Computed values

- Ga5N4Sb (space group Cm, #8): DFT (PBEsol) E_form -0.20 eV atom⁻¹
- Zr2S (space group P-3m1, #164): HSE06 hybrid DFT minimum optical phonon frequency ω_min at the Γ point (imaginary modes negative) 131.7 cm^-1
- Al3Mo4 (space group I4/mmm, #139): rSCAN DOS near E_F (about ±0.2 eV) 0.573 states/eV per atom
- CaPd2AgZn2 (space group P-3m1): HSE06 hybrid DFT computed band gap 0.00 eV
- Pb3HgSe3Te (space group R3m, #160): DD-RSH-CAM computed band gap 1.13 eV
- RhNaSe2 (space group R-3m, #166): r2SCAN meta-GGA ρ 5.808 g cm⁻³, average nearest-neighbour interatomic distance 2.634 Å, a 3.778 Å, unit-cell edge length c 19.70 Å, mean Na-site bond distance (CN = 6) 2.972 Å
- La2H2Te2SeS (space group Pm, #6): N12-SX computed band gap 2.82 eV
- SnSrCs2Te4 (space group I-42m, #121), lattice parameters set to Rb2SrSnTe4 values: r2SCAN meta-GGA minimum optical phonon frequency ω_min at the Γ point (imaginary modes negative) 41.16 cm^-1
- CuAuRhY (space group Pmmm, #47): r2SCAN meta-GGA ρ 11.11 g cm⁻³, average nearest-neighbour interatomic distance 2.794 Å, a 3.932 Å, unit-cell edge length b 3.969 Å, unit-cell edge length c 4.330 Å, mean Cu-site bond distance (CN = 12) 2.885 Å
- Ga3InP3Sb (space group P3m1, #156), biaxial ε_∥ = -1.6%, (11-20) plane: PET-OMat-S (machine-learned potential) (remark: without LO-TO splitting) highest optical phonon frequency at Γ 359 cm^-1
- Ru2GeSb (space group Pmc21): DFT (PBEsol) E_form -0.15 eV atom⁻¹
- RuMo2Ti (space group I4/mmm, #139): r2SCAN+SOC E_form -0.25 eV atom⁻¹
- In2PdLa (space group Fm-3m, #225): r2SCAN meta-GGA E_form -0.52 eV atom⁻¹
- Sn3SiGe4 (space group Cm, #8), under an applied pressure of 0.5 GPa: r2SCAN meta-GGA a 14.10 Å, unit-cell edge length b 4.209 Å, unit-cell edge length c 7.325 Å, ρ 5.233 g cm⁻³, average nearest-neighbour interatomic distance 2.524 Å, shortest center-to-vertex distance in the Ge coordination polyhedron 2.466 Å
- Ag3Cd (space group P-6m2, #187): PET-OMat-S (machine-learned potential) average volume per atom 18.7 Å³ per atom
- Al5Ir (space group Pmmm, #47), biaxial ε_∥ = +2.4%, (010) plane: PET-OMAD-S (machine-learned potential) (remark: without LO-TO splitting) highest optical phonon frequency at Γ 384 cm^-1
- CdZn3S2Se2 (space group Cm, #8): vdW-DF2 bulk modulus K 48 GPa
- Mg2PbSnS4 (space group Pmm2), on the lattice of Mg2PbSnSe4: r2SCAN+rVV10 computed direct gap E_g,dir 1.561 eV
- Zn4BeSe5 (space group I-4, #82): r2SCAN meta-GGA minimum optical phonon frequency ω_min at the Γ point (imaginary modes negative) 82.95 cm^-1, relative permittivity ε_r (electronic contribution, averaged over directions) 6.232, mean long-wavelength refractive index 2.496, refractive index difference n_e − n_o 0.003
- MoNbTe4 (space group P-6m2, #187): rMS-RPBEl DOS near E_F (about ±0.2 eV) 0.561 states/eV per atom
- AgTiZr2 (space group P4/mmm, #123), lattice parameters set to Zr2TiCu values: HSE06 hybrid DFT (remark: doubtful) Fermi velocity averaged over the Fermi surface 3.340 10⁵ m/s
- Ca4N2BrI (space group R-3m, #166): r2SCANh average volume per atom 21.5 Å³ per atom
- MgSe (space group P4_2/mnm, #136): DFT (PBEsol) average volume per atom 27.3 Å³ per atom
- TiAg2BaF8 (space group P2/m, #10), biaxial ε_∥ = -1.5%, (100) plane: DFT (PBEsol) minimum optical phonon frequency ω_min at the Γ point (imaginary modes negative) 38.63 cm^-1, relative permittivity ε_r (electronic contribution, averaged over directions) 3.069, mean long-wavelength refractive index 1.752
- RbBaCO3F (space group P-6m2): r2SCAN meta-GGA E_form -2.58 eV atom⁻¹
- Co2B (space group I4/mcm, #140): HSE06 hybrid DFT (remark: without LO-TO splitting) highest optical phonon frequency at Γ 685 cm^-1
- Al3Au5AgZr3 (space group Imm2, #44): DFT-LDA average volume per atom 17.2 Å³ per atom
- GaAs (space group P4_2/mnm, #136), biaxial ε_∥ = +1.2%, (001) plane: DFT-LDA (remark: without LO-TO splitting) highest optical phonon frequency at Γ 282 cm^-1 [experimental value: unstrained GaAs (F-43m): highest zone-centre phonon 267.5 cm⁻¹ (zone-centre TO phonon)]
- InCd2NaS4 (space group I-42m, #121): r2SCAN+D4 m_h* (harmonic average over directions) 0.523 m_0
- NaCl-type CdS, +3% [001] uniaxial strain: r2SCAN meta-GGA total energy per atom referenced to zero strain 5.317 meV atom⁻¹, uniaxial stress σ (positive in tension) 2.678 GPa
- ScSi2 (space group Cmcm, #63): MS0 average volume per atom 17.0 Å³ per atom [experimental value: ScSi2 (P6/mmm): volume 15.02 Å³/atom (diffraction)]
- Zn3Pt2Nb (space group P4/mmm, #123): HSE06 hybrid DFT E_form -0.48 eV atom⁻¹